[r2SCAN] SnGeSi2O8 [No. 156]: length of lattice vector a = 5.474 angstrom, c lattice constant = 9.372 angstrom, D_calc = 2.564 g cm⁻³, mean nearest-neighbor separation = 1.664 angstrom
[PBEsol] Cu3TeS3Cl [No. 160]: length of lattice vector a = 7.278 angstrom, c lattice constant = 10.14 angstrom, D_calc = 4.819 g cm⁻³, mean nearest-neighbor separation = 2.294 angstrom, minimum first-shell distance around Cl = 2.428 angstrom, largest Cl–ligand distance in the first coordination shell = 2.428 angstrom; vs measured: a = 7.361, c = 10.401 Å (293 K, diffraction)
[PBE] HoCr2SiC [No. 63]: length of lattice vector a = 3.656 angstrom, unit cell dimension b = 10.52 angstrom, c lattice constant = 7.236 angstrom
[PBEsol] Ge5Si [No. 44], +0.5% (001) biaxial strain: length of lattice vector a = 4.016 angstrom, unit cell dimension b = 12.03 angstrom, c lattice constant = 5.609 angstrom, D_calc = 4.796 g cm⁻³, mean nearest-neighbor separation = 2.429 angstrom, minimum first-shell distance around Ge = 2.411 angstrom
[r2SCAN] ZrTiVN3 [No. 156], -1.6% uniaxial deformation along [1-100]: length of lattice vector a = 3.033 angstrom, c lattice constant = 7.461 angstrom, D_calc = 6.420 g cm⁻³, mean nearest-neighbor separation = 2.118 angstrom, minimum first-shell distance around N = 2.080 angstrom, largest N–ligand distance in the first coordination shell = 2.254 angstrom
[PBEsol] In6P2AsSb3 [Pmm2]: length of lattice vector a = 4.413 angstrom, unit cell dimension b = 4.414 angstrom, c lattice constant = 18.65 angstrom, D_calc = 5.446 g cm⁻³, mean nearest-neighbor separation = 2.675 angstrom
[PBEsol] Ni3Al4 [C2/m], +2.4% biaxial strain in the (100) plane: length of lattice vector a = 10.89 angstrom, unit cell dimension b = 3.933 angstrom, c lattice constant = 4.867 angstrom, D_calc = 4.773 g cm⁻³, mean nearest-neighbor separation = 2.388 angstrom, minimum first-shell distance around Ni = 2.363 angstrom
[PBE] HfGeSi2O8 [No. 119]: length of lattice vector a = 6.445 angstrom, c lattice constant = 6.032 angstrom, D_calc = 5.769 g cm⁻³, mean nearest-neighbor separation = 1.710 angstrom, minimum first-shell distance around O = 1.629 angstrom, largest O–ligand distance in the first coordination shell = 1.656 angstrom